Simulation summary

When NbNO (I4$_{1}$md, no. 109) (+1% axial strain in the [110] direction) is calculated with DFT (PBEsol), the cell volume per atom is 13.0 Å3/atom. Measurements on unstrained NbNO (P21/c) find a volume of 10.65 Å³/atom (diffraction). When the cadmium zinc fluoride CdZnF$_{4}$ (Cmmm, no. 65) (-1% axial strain in the [100] direction) is calculated with PET-OMAD-S+D3(BJ) (machine-learned potential), the cell volume per atom is 13.2 Å3/atom. When CaSnPb$_{2}$ intermetallic (P4/mmm, no. 123) is calculated with AM05, the cell volume per atom is 28.6 Å3/atom. When BaMnGe (P4/nmm) (-1.6% biaxial strain in the (001) plane) is calculated with DFT (PBE), the cell volume per atom is 29.4 Å3/atom. In experiments on unstrained BaMnGe (P4/nmm), the volume is 26.73 Å³/atom (diffraction). We ran PET-OMAD-S (machine-learned potential) on CdGePAs (R3m, no. 160) and found that its cell volume per atom is 24.1 Å3/atom. We ran PBE+D3 on MgCaAsI (Pmm2, no. 25) (biaxial ε$_{∥}$ = +1%, (001) plane) and found that its cell volume per atom is 36.0 Å3/atom. When YSbTe$_{4}$ (P$\bar{6}$m2, no. 187) (at 4.5 gigapascals) is calculated with DFT (PBE), the cell volume per atom is 30.2 Å3/atom. We ran DFT (PBE) on SnSiO$_{4}$ (C222$_{1}$, no. 20) and found that its cell volume per atom is 17.4 Å3/atom. We ran DFT (PBE) on InKBrI (R3m, no. 160) (at 1.5 gigapascals) and found that its cell volume per atom is 37.8 Å3/atom. We ran PET-MAD-S 1.6 (machine-learned potential) on Hf3Ni (P63/mmc) (at 5 GPa) and found that its cell volume per atom is 17.9 Å3/atom. We ran PET-OMAD-S+D3(BJ) (machine-learned potential) on Zn3STe2 (P3m1) and found that its cell volume per atom is 24.1 Å3/atom. We ran MACE-MPA-0 (machine-learned potential) on the scandium niobium hydride ScNbH$_{2}$ (Pmmm, no. 47) and found that its cell volume per atom is 11.6 Å3/atom. We ran PET-MAD-S 1.6 (machine-learned potential) on GePb$_{3}$ (P$\bar{4}$m2, no. 115) and found that its cell volume per atom is 36.6 Å3/atom. We ran r2SCAN meta-GGA on the tungsten molybdenum carbide WMo$_{2}$C$_{3}$ (P$\bar{6}$m2, no. 187) (+1% axial strain in the [1$\bar{1}$00] direction) and found that its cell volume per atom is 10.5 Å3/atom. We ran DFT (PBEsol) on GeWO5 (Pm) and found that its cell volume per atom is 11.3 Å3/atom. We ran PET-MAD-S 1.6 (machine-learned potential) on cubic perovskite lanthanum titanium trioxide (biaxial ε$_{∥}$ = -2.4%, (001) plane) and found that its cell volume per atom is 11.7 Å3/atom. Experiment gives unstrained LaTiO3 (Pm-3m) a volume of 12.05 Å³/atom (diffraction). When In$_{4}$BP$_{5}$ (Cm, no. 8) (biaxial ε$_{∥}$ = +2%, (001) plane) is calculated with r2SCAN meta-GGA, the cell volume per atom is 22.9 Å3/atom. When the bismuth titanium oxide BiTiO$_{3}$ (R3m, no. 160) is calculated with MACE-MPA-0 (machine-learned potential), the cell volume per atom is 13.1 Å3/atom. When the cadmium mercury telluride CdHgTe$_{2}$ (R3m, no. 160) is calculated with DFT (PBEsol), the cell volume per atom is 34.2 Å3/atom. We ran DFT-LDA on Ti$_{2}$SiGe (Pmmm, no. 47) (at 20 gigapascals) and found that its cell volume per atom is 12.9 Å3/atom. We ran DFT (PBEsol) on InVCSn (P3m1, no. 156) (at 2 gigapascals) and found that its cell volume per atom is 18.8 Å3/atom. When Al$_{3}$As$_{2}$Sb (I$\bar{4}$m2, no. 119) (+1.5% axial strain in the [001] direction) is calculated with MACE-MPA-0 (machine-learned potential), the cell volume per atom is 25.3 Å3/atom. When the cesium lithium tantalum oxide CsLiTa$_{2}$O$_{6}$ (P4/mmm, no. 123) is calculated with r2SCAN meta-GGA, the cell volume per atom is 13.1 Å3/atom. We ran SevenNet-0 (machine-learned potential) on the copper tantalum sulfide CuTaS$_{3}$ (Pnma, no. 62) (biaxial ε$_{∥}$ = -1%, (001) plane) and found that its cell volume per atom is 20.0 Å3/atom. Measurements on unstrained CuTaS3 (Pnma) find a volume of 19.80 Å³/atom (diffraction).